{"formula": "cubic SrSnO₃", "sg": "Pm3̄m, cubic", "xc": "DFT-r2SCAN", "V/N [Å^3/atom]": 13.5, "experiment": "SrSnO3 (Pnma): volume 13.13 Å³/atom (diffraction)"}